First-principles data

We ran hybrid DFT (HSE06) on ZrGa2F8 (C2/m) and found that its cell volume per atom is 14.5 Å³/atom.
When CoNiSi2 (P21) (+1.2% biaxial strain in the (010) plane) is calculated with DFT-PBEsol, the cell volume per atom is 10.9 Å³/atom.
We ran r²SCAN+rVV10 on Ti4CoAg3 (P4/mmm) and found that its cell volume per atom is 16.0 Å³/atom.
We ran DFT-PBEsol on Mg3Pd4Al2 (P-3m1) and found that its cell volume per atom is 15.3 Å³/atom.
When AgTiSnS4 (Imma) (+1% uniaxial strain along [001]) is calculated with DFT (r2SCAN), the cell volume per atom is 21.4 Å³/atom.
We ran DFT-PBEsol on PbCd2STe2 (Imm2) and found that its cell volume per atom is 34.3 Å³/atom.
When SrScPt2Ga2 (P-3m1) is calculated with vdW-DF2, the cell volume per atom is 22.5 Å³/atom.
We ran DFT-PBEsol on Sr5Bi2OS (P4/mmm) and found that its cell volume per atom is 30.7 Å³/atom.
When Mg3WN4 (C2/m) (-0.5% biaxial strain in the (001) plane) is calculated with DFT (r2SCAN), the cell volume per atom is 12.0 Å³/atom.
We ran DFT-PBEsol on CrPt4Ni3 (I4/mmm) (-1.2% uniaxial strain along [001]) and found that its cell volume per atom is 12.9 Å³/atom.
When Ta3Au (Cmmm) (at 8 GPa) is calculated with EAM (force field) (remark: doubtful: it relaxed to a cell whose proportions differ from the given one's by over 8%), the cell volume per atom is 17.4 Å³/atom. In the lab, Ta3Au (Pm-3n) at ambient pressure shows a volume of 17.78 Å³/atom (diffraction).
When SnGe12Si (R3m) (at 8 GPa) is calculated with PET-OMAD-S (machine-learned potential), the cell volume per atom is 21.1 Å³/atom.
When TaCo2Al5 (I4/mmm) (at 3 GPa) is calculated with hybrid DFT (HSE06), the cell volume per atom is 13.2 Å³/atom.
When Hf2Ta2S5Se3 (P3m1) (at 6 GPa) is calculated with rev-vdW-DF2, the cell volume per atom is 19.3 Å³/atom.
We ran r²SCAN+rVV10 on BiGaAs2 (R3m) and found that its cell volume per atom is 27.0 Å³/atom.
We ran PET-MAD-S 1.6 (machine-learned potential) on Sc3YGaN5 (Imm2) and found that its cell volume per atom is 11.7 Å³/atom.
When CBrN (Pmmn) (+1.6% biaxial strain in the (010) plane) is calculated with HSE06+D3, the cell volume per atom is 24.3 Å³/atom.
When cubic SrTiO3 (Pm-3m) is calculated with LAK, the cell volume per atom is 12.2 Å³/atom. Measurements on it find a volume of 11.91 Å³/atom (diffraction).
When Pb4SSeTe2 (Imm2) is calculated with DFT-PBEsol, the cell volume per atom is 30.4 Å³/atom.
When Fe2Ni9Ge (P4/mmm) is calculated with MACE-MPA-0 (machine-learned potential), the cell volume per atom is 11.3 Å³/atom.
When H8N2ClF (F-43m) (at 2.5 GPa) is calculated with DFT-PBEsol, the cell volume per atom is 7.1 Å³/atom.
When Ti2N2S (Cmc21) is calculated with DFT (r2SCAN), the cell volume per atom is 18.0 Å³/atom.
When MgGeN2 (R-3m) is calculated with WC, the cell volume per atom is 9.7 Å³/atom.
We ran SCAN+rVV10 on RhCo3N (Pm-3m) and found that its cell volume per atom is 10.5 Å³/atom.